At the PET-OMAD-S+D3(BJ) (machine-learned potential) level, MgCd4Se4S [P1, #1] shows a mean atomic volume of 26.1 Å³/atom.

According to PET-OMat-S (machine-learned potential), YAgSeTe [R-3m] has a mean atomic volume of 27.5 Å³/atom.

At the SevenNet-0 (machine-learned potential) level, Mn4Fe2Si3Ge3 [Imm2, #44] shows a bulk modulus B of 172 GPa.

At the DFT (PBEsol) level, TiTaNb [I4mm, #107] shows a lattice parameter a of 3.273 Å, a c of 9.623 Å, a density of 10.36 g/cc and an average distance from each atom to its closest neighbor of 2.792 Å.

At the r²SCAN+SOC level, Zn5S3SeTe [R3m, #160] (biaxial ε∥ = +3%, (10-10) plane) shows a mean atomic volume of 22.7 Å³/atom.

According to DSH, PbBrI [P2_1/m, #11] (biaxial ε∥ = -2%, (100) plane) has a calculated minimum direct band gap of 3.841 eV.

At the PBE0 level, BaCa2SeO6 [R-3, #148] (biaxial ε∥ = +1%, (0001) plane) shows a calculated minimum direct band gap of 5.632 eV, a strain energy of 2.114 meV per atom and a mean in-plane stress (negative in compression) of 2.350 GPa.

According to OFR2, AgAl3 [P2/c, #13] has a mean atomic volume of 16.2 Å³/atom.

According to HISS, Sr3MgO [Pm-3m, #221] has a mean density of states in a window of roughly ±0.2 eV centred on EF of 0.525 states/eV per atom.

According to LAK, MoW [Amm2, #38] (remark: doubtful) has a mean density of states in a window of roughly ±0.2 eV centred on EF of 0.413 states/eV per atom.

According to r2SCAN meta-GGA, Nb3C [Cmcm] (on the lattice of V3C) has an electron-phonon coupling strength λ of 0.526 and an electron MFP at 300 K of 6.542 nm.

According to HSE06 hybrid DFT, InB2As2Sb [Imm2, #44] has a calculated bandgap energy of 0.00 eV.

According to r2SCAN meta-GGA, TaWGe [P4/nmm, #129] has a density of 14.80 g/cc, an average distance from each atom to its closest neighbor of 2.635 Å, a lattice parameter a of 3.750 Å, a c of 6.981 Å and a W-site bond length averaged over the 8 nearest neighbours of 2.681 Å.

At the DFT (PBEsol) level, Na2Ag2Br3I [C2, #5] shows a bulk modulus B of 18 GPa.

According to r2SCAN meta-GGA, BaCaPbBi [Pmmm] has a heat of formation of -0.74 eV atom⁻¹.

According to DFT (PBEsol), Mg6LaSc [P4/mmm] has a mean density of states in a window of roughly ±0.2 eV centred on EF of 0.585 states/eV per atom, an arithmetic mean of the Voigt and Reuss shear moduli of 26.71 GPa, a Hill-averaged Young's modulus of 65.88 GPa, an elastic stiffness constant C11 of 91.34 GPa, an elastic stiffness constant C12 of 1.65 GPa and an elastic stiffness constant C13 of 32.02 GPa.

At the HSE06 hybrid DFT level, Zn5NiV4O16 [C2/m, #12] shows a density of 4.865 g/cc, an average distance from each atom to its closest neighbor of 1.779 Å, a lattice parameter a of 11.54 Å, a lattice parameter b of 6.039 Å, a c of 8.281 Å and an angle between the a and c axes of the conventional cell of 90.02 °.

According to r2SCAN meta-GGA, Cs2PdF3Cl [Amm2, #38] has a calculated bandgap energy of 2.22 eV.

According to HSE06 hybrid DFT, InAl4P3As2 [Imm2, #44] has a lattice parameter a of 3.987 Å, a lattice parameter b of 19.93 Å, a c of 5.642 Å, a density of 3.449 g/cc and an average distance from each atom to its closest neighbor of 2.400 Å.

At the r2SCAN meta-GGA level, BaPbF6 [R-3] (remark: without LO-TO splitting) shows a highest phonon wavenumber at q = 0 (without LO–TO splitting) of 513 cm⁻¹.

At the r2SCAN meta-GGA level, AlInO2 [I4mm, #107] (uniaxial strain ∥ [110]: +2%, transverse dimensions constant) (remark: without LO-TO splitting) shows a highest phonon wavenumber at q = 0 (without LO–TO splitting) of 622 cm⁻¹.

At the r²SCAN+SOC level, NbMoPt6Zn4 [I4/mmm, #139] shows a mean density of states in a window of roughly ±0.4 eV centred on EF of 0.400 states/eV per atom and an E_mix (ref. MoPt3Zn2 and NbPt3Zn2, both P4/mmm) of -10.82 meV per atom.

According to SCAN0, TlCu2InCl6 [R-3, #148] (at 4 gigapascals) has a calculated minimum direct band gap of 4.416 eV.

According to HSE06 hybrid DFT, Cr2InB2 [Cmmm, #65] has a Debye temperature (elastic) of 523.9 K.

At the PET-OMAD-S (machine-learned potential) level, Nb4V2Cu3Au [Amm2, #38] shows an arithmetic mean of the Voigt and Reuss shear moduli of 46.10 GPa, a Hill-averaged Young's modulus of 127.0 GPa, a frequency of the highest optical mode at Γ in the computed cell of 278.5 cm⁻¹, an E_mix (ref. Nb2VAu2 and Nb2VCu2, both I4/mmm) of -5.494 meV per atom, a Poisson's ratio (Voigt–Reuss–Hill average) of 0.377 and a longitudinal sound speed in the polycrystalline material of 4.925 km/s.

At the r2SCAN meta-GGA level, RbMg4Sb3 [P4/mmm] shows a mean atomic volume of 31.4 Å³/atom.

At the HSE06 hybrid DFT level, Cs2SrCaCl6 [Fm-3m, #225] shows a mean atomic volume of 34.5 Å³/atom.

At the r²SCAN+D3(BJ) level, CsScTe2 [P6_3/mmc, #194] shows a lowest q = 0 optical phonon frequency ν_opt (minus sign if imaginary) of 32.52 cm⁻¹, an average high-frequency dielectric constant of 7.038 and a long-wavelength index of refraction (isotropic average) of 2.653.

According to r²SCAN+D3(BJ), ilmenite-type MgGeO3 has a mean atomic volume of 9.6 Å³/atom. When it is measured, the volume is 9.67 Å³/atom (diffraction).

According to PET-OMat-S (machine-learned potential), Ti6Mo3WAl2 [I4mm, #107] has an arithmetic mean of the Voigt and Reuss shear moduli of 21.74 GPa, a Hill-averaged Young's modulus of 61.98 GPa, a frequency of the highest optical mode at Γ in the computed cell of 311.3 cm⁻¹, an E_mix (ref. Ti3Mo2Al and Ti3W2Al, both P4/mmm) of 2.185 meV per atom, a Poisson's ratio (Voigt–Reuss–Hill average) of 0.426 and a longitudinal sound speed in the polycrystalline material of 4.909 km/s.

According to HSE06 hybrid DFT, BaAlCu2 [R3m] (on the lattice of BaMgCu2) has a calculated bandgap energy of 0.00 eV.

According to r2SCAN meta-GGA, rhombohedral LaAlO3 (biaxial ε∥ = -1.5%, (0001) plane) has a lattice parameter a of 5.288 Å, a c of 13.20 Å, a density of 6.668 g/cc, an average distance from each atom to its closest neighbor of 2.014 Å, a minimum distance from O to its nearest neighbors of 1.885 Å and a maximum first-shell O–neighbour separation r_max of 1.885 Å. Experiment gives unstrained LaAlO3 (perovskite, R-3c) a density of 6.532 g/cm³ (from unit-cell volume). Experiment gives unstrained LaAlO3 (pseudo-cubic perovskite, R-3c) a = 3.79 Å (single crystal, pseudo-cubic lattice parameter).